According to DFT (PBEsol), wurtzite-derived BeSiN2 ((001) biaxial strain, ε = +1.6%) has a static relative permittivity of 9.0.
According to r2SCAN+D3(BJ), monoclinic Na2N2C2SO in Pm has a static relative permittivity of 6.6.
At the DFT (PBEsol) level, Ca2CN2F2 in P-3m1 shows a static relative permittivity of 7.6.
According to DFT (r2SCAN), monoclinic ordered Sc0.375In0.375Al0.25N in P2/m (-3% strain along the [010] axis, no transverse cell relaxation) has a static relative permittivity of 45.0.
At the DFT (PBEsol) level, triclinic MgCaLi2Br4Cl2 in P1 (uniaxial [010] strain of -2%) shows a static relative permittivity of 8.7.
According to DFT (PBEsol), hexagonal perovskite Ta4Ba5O15 ((0001) biaxial strain, ε = +3%) has a static relative permittivity of 94.7. When unstrained Ta4Ba5O15 (P-3m1) is measured, the static permittivity is 28 (powder, microwave resonator).
According to DFT (PBEsol), LiLa2CuO2Se2 in P-4m2 (on the lattice of LiLa2CuO2S2) has a static relative permittivity of 15.9.
According to LDA+U, tetragonal ordered Ba0.5Sr0.5Mo0.5W0.5O4 in I-4m2 has a static relative permittivity of 7.2.
At the DFT (PBEsol) level, rhombohedral CsGeH3 in R3m shows a static relative permittivity of 10.5.
According to DFT (PBEsol), monoclinic ordered AuGaSe1.5S0.5 in Cm has a static relative permittivity of 10.7.
According to DFT (r2SCAN), triclinic ordered TlInBr2.5Cl0.5 in P1 has a static relative permittivity of 15.2.
At the DFT (r2SCAN) level, monoclinic Zn2CaK2Te4 in C2/m shows a static relative permittivity of 11.0.
According to DFT (PBEsol), Sr3SeTe2 in P-3m1 has a static relative permittivity of 11.7.
At the DFT (PBEsol) level, monoclinic In2Y4O9 in Cm shows a static relative permittivity of 21.1.
At the DFT (PBEsol) level, triclinic Al2ZnSeTe3 in P1 (uniaxial [001] strain of -2.25%) shows a static relative permittivity of 10.8.
At the DFT (r2SCAN) level, trigonal TlLiS in P3m1 shows a static relative permittivity of 12.8.